Compound, Space group, System, observed, Functional, Remark, Result
Zr4SnTe10, C2/m, -, -, DFT (LDA), -, calculated band gap 0.00 eV
MnCN2, P-6m2, -, -, SevenNet-l3i5 (machine-learned potential), -, volume 11.8 Å³/atom
cesium scandium zinc fluoride (CsScZnF6), P312, -, -, PET-MAD-S 1.6+D3(BJ) (machine-learned potential), -, formation energy -3.48 eV/atom
Mo-Ir-Co-Al compound MoIrCo5Al, Amm2, -0.5% equibiaxial strain in (100), -, DFT-PBEsol, -, "energy relative to the unstrained cell 1.063 meV/atom; mean in-plane stress, positive in tension -2.687 GPa"
V2GaC, P63/mmc, -1% uniaxial strain along [1-100], "unstrained V2GaC (P63/mmc): a = 2.937, c = 12.875 Å (295 K, powder XRD), density = 6.39 g/cm³ (theoretical density from lattice parameters)", DFT-r2SCAN, -, lattice constant c 12.83 Å; density 6.507 g/cm³; mean distance to the nearest neighbour 2.173 Å; shortest distance from Ga to its first shell of neighbours 2.689 Å; longest distance from Ga to its first shell of neighbours 2.920 Å; mean transverse strain 0.223 %
CoAl4Cu3, P3m1, -, -, DFT-PBEsol, -, density 5.674 g/cm³; mean distance to the nearest neighbour 2.500 Å; lattice constant a 2.745 Å; lattice constant c 16.04 Å; mean distance from the Al site to its 12 nearest neighbours 2.669 Å
gallium phosphide (GaP5), Cc, at a pressure of 6 GPa, -, rev-vdW-DF2, -, density of states within about 0.4 eV of the Fermi level 0.252 states/eV per atom
zirconium titanium selenide (Zr3TiSe8), P-43m, -, -, WC, doubtful: it includes the strain energy of another functional's geometry, formation energy -1.05 eV/atom
sodium molybdenum fluoride (Na2MoF6), P-31m, +1.5% equibiaxial strain in (10-10), -, DFT-PBEsol, -, density of states within about 0.2 eV of the Fermi level 0.875 states/eV per atom; spin polarisation near the Fermi level 100 %; largest spin moment on one atom 1.689 μB
LaYSbBi, R3m, -, -, optB88-vdW, -, density of states within about 0.2 eV of the Fermi level 0.143 states/eV per atom
C14H10N2, P2_1/c, at a pressure of 2 GPa, -, r²SCAN+D3(BJ), -, lowest optical phonon at the zone centre (negative if imaginary) 68.72 cm⁻¹
magnesium copper nitride (Mg3CuN), Pm-3m, -, -, DFT (LDA), -, volume 14.2 Å³/atom
B2 TiPd, -, -, volume = 16.08 Å³/atom (diffraction), DFT-HSE06, -, volume 15.7 Å³/atom
Co3Ge, Cmcm, no spin, -, DFT-r2SCAN, -, calculated band gap 0.00 eV
Co-Cu compound Co7Cu, Fm-3m, -, -, PBEsol+SOC, -, magnetic moment 1.40 μB/atom
MgSc2S4 (magnesium scandium sulfide), R-3m, lattice parameters set to MgAl2S4 values, "unstrained MgSc2S4 (Fd-3m): band gap = 3.0 eV (powder, 300 K, optical)", rev-vdW-DF2, -, calculated smallest direct gap 1.842 eV
Pt-Pd-Ni compound Pt2PdNi4, R3m, spin-unpolarized, -, HSEsol, -, density of states within about 0.4 eV of the Fermi level 0.976 states/eV per atom
PbB2SnO6, R-3, -, -, DFT-HSE06, -, volume 12.2 Å³/atom
BaNiO3 (barium nickelate), Pm-3m, -, -, DFT-r2SCAN, -, density 6.756 g/cm³; mean distance to the nearest neighbour 2.119 Å; lattice constant a 3.914 Å; mean distance from the Ba site to its 12 nearest neighbours 2.768 Å
calcium ruthenium platinum oxide (Ca2RuPtO6), C2/m, -, -, vdW-DF-cx, -, magnetic moment 0.14 μB/atom
stannite Ag2ZnSiSe4, I-42m, -, -, DFT-PBEsol, -, calculated band gap 0.33 eV
Mg-Rh-Pt compound Mg6RhPt5, Cmmm, uniaxial [010] strain of -4.5%, -, DFT-PBEsol, -, volume 15.1 Å³/atom
Cs2SiF6, Fm-3m, -, volume = 19.52 Å³/atom (diffraction), DFT-r2SCAN, -, volume 19.5 Å³/atom
BaZnCu2P2, P-3m1, -, -, DFT-PBEsol, -, density of states within about 0.2 eV of the Fermi level 0.119 states/eV per atom
Ti-Mn-Co-Ga compound TiMnCoGa, F-43m, -, -, DFT-PBEsol, -, density of states within about 0.2 eV of the Fermi level 1.071 states/eV per atom; mean Fermi velocity 1.346 10⁵ m/s; spin polarisation near the Fermi level -89.57 %; shear modulus (Hill average) 99.87 GPa; Young's modulus (Hill average) 257.1 GPa; elastic constant C11 300.3 GPa
Co-Pt-Au-Cu compound Co2Pt4AuCu, P4mm, -, -, EAM (force field), -, elastic constant C44 69.38 GPa; Poisson's ratio (Hill average) 0.388; longitudinal speed of sound in a polycrystal 4.000 km/s; transverse speed of sound in a polycrystal 1.710 km/s; elastic Debye temperature 240.8 K
silver cadmium tin telluride (Ag2CdSnTe4), I-42m, uniaxial [001] strain of -1%, -, M11, -, onset of strong absorption (10 per μm) 4.634 eV; reflectance at 589 nm 16.42 %; refractive index at 589 nm 2.363; extinction coefficient at 589 nm 0.000; refractive index at 193 nm 2.484; extinction coefficient at 193 nm 0.851
nickel titanium silicide (Ni4TiSi3), Cmm2, -, -, DFT-r2SCAN, -, formation energy -0.40 eV/atom
lanthanum nickel cadmium oxide (La2NiCdO6), R3, "R3 ordering, 43% unlike pairs", -, PBE0, -, calculated band gap 3.34 eV
Cd5SeTe4, I-4, -, -, Stillinger-Weber (force field), -, bulk modulus 45 GPa
t-hafnium oxide, -, -, "HfO2 (monoclinic, P21/c): smallest direct gap = 5.61 eV (powder, 300 K, diffuse reflectance)", HSE06@PBE, -, calculated smallest direct gap 6.630 eV
calcium molybdenum oxide (Ca2MoO5), C2, -, -, DFT-PBEsol, -, volume 14.8 Å³/atom